Simulation summary

- NO2PrTi (Pna2_1): DFT (PBE) D_calc 6.27 g/cc, E_compound − E_competing phases 39 meV atom⁻¹
- Fe2NaO4 (I-4): r2SCAN+U formation energy from the elements -1.46 eV per atom
- MgF2 (magnesium fluoride) (I4/mmm): HSE06 hybrid DFT total magnetic moment per atom 0.00 Bohr magnetons per atom
- AlNa3Ni2O6 (C2/m): r2SCAN+U formation energy from the elements -1.86 eV per atom
- CoGeNp (Pnma): r2SCAN meta-GGA mean atomic volume 17.8 Å³/atom
- rock-salt PbSe (Fm-3m): HSE06 hybrid DFT calculated VBM–CBM gap 0.72 eV; vs measured: band gap = 0.28 eV (cubic, direct)
- F7FeTc (Cm): r2SCAN+U mean atomic volume 14.2 Å³/atom
- B3HLiNb (Cmcm): r2SCAN meta-GGA calculated VBM–CBM gap 0.00 eV
- CaZrGeO5 (P-1): HSE06 hybrid DFT calculated VBM–CBM gap 5.67 eV
- Y4AsP2 (C2/c): r2SCAN meta-GGA D_calc 4.51 g/cc, E_compound − E_competing phases 19 meV atom⁻¹, E_coh 5.30 eV per atom, DOS at the Fermi level 0.37 per eV per atom
- Ru2Si4U3 (P-62m): r2SCAN meta-GGA mean atomic volume 18.5 Å³/atom
- KNa5O3 (P3m1): DFT (PBE) K0 30 GPa
- NaAcCl4 (I41/a): DFT (PBE) formation energy from the elements -2.30 eV per atom
- LiMoO2 (P-1): r2SCAN meta-GGA mean atomic volume 9.2 Å³/atom
- CuMn3O8Zn2 (P-1): r2SCAN meta-GGA calculated VBM–CBM gap 0.40 eV
- Co3Fe2Y (R3m): r2SCAN meta-GGA maximum local magnetic moment 3.21 μ_B, magnetic polarization J 1.39 T, modulus of the electron spin polarization P(EF) 72 %, energy by which FM order is favored over the best competing order 202 meV per magnetic atom
- KRh2Te2 (I4/mmm), no spin: r2SCAN+rVV10 formation energy from the elements -0.51 eV per atom
- Cd2Y (I4/mmm): r2SCAN meta-GGA G 27 GPa, Young modulus 71 GPa
- triclinic lithium vanadyl phosphate: r2SCAN+U D_calc 3.31 g/cc, E_compound − E_competing phases 11 meV atom⁻¹
- MoNiP (P-62m): r2SCAN meta-GGA calculated VBM–CBM gap 0.00 eV; vs measured: band gap = 0 eV (Fe2P type, a metal, no gap)
- ThIrPtSi2 (P4/nmm): r2SCAN meta-GGA D_calc 12.67 g/cc, E_coh 6.77 eV per atom, DOS at the Fermi level 0.634 per eV per atom
- Al3Ba2CaSi3 (R32): r2SCAN meta-GGA formation energy from the elements -0.43 eV per atom
- ClFO3Si2 (P3): vdW-DF-cx D_calc 1.87 g/cc, E_compound − E_competing phases 25 meV atom⁻¹
- FeHg2O6W (C2/m): r2SCAN+U D_calc 6.72 g/cc, E_compound − E_competing phases 157 meV atom⁻¹
- C6P2O5 (C2): r2SCAN+rVV10 mean atomic volume 12.0 Å³/atom
- RhPdSi (Pnma): r2SCAN meta-GGA total magnetic moment per atom 0.00 Bohr magnetons per atom
- CsSH (cesium hydrosulfide) (Pnma): r2SCAN meta-GGA D_calc 3.49 g/cc, E_compound − E_competing phases -180 meV atom⁻¹, E_coh 2.93 eV per atom
- Pm4N2Se3 (C2/m): r2SCAN+rVV10 mean atomic volume 24.6 Å³/atom
- I5La2 (P2_1/m): r2SCAN+rVV10 mean atomic volume 40.0 Å³/atom; vs measured: volume = 39.52 Å³/atom (293 K, diffraction)
- BiLuO4 (I-4m2): DD-r2SCANH with spin-orbit coupling calculated VBM–CBM gap 3.19 eV
- KIrGe3 (I4mm): r2SCAN meta-GGA Ge p partial density of states at the Fermi level 0.285 per eV per atom of any kind
- CuLiLu2Te4 (P3m1): HSE06 hybrid DFT calculated Eg (direct) 2.03 eV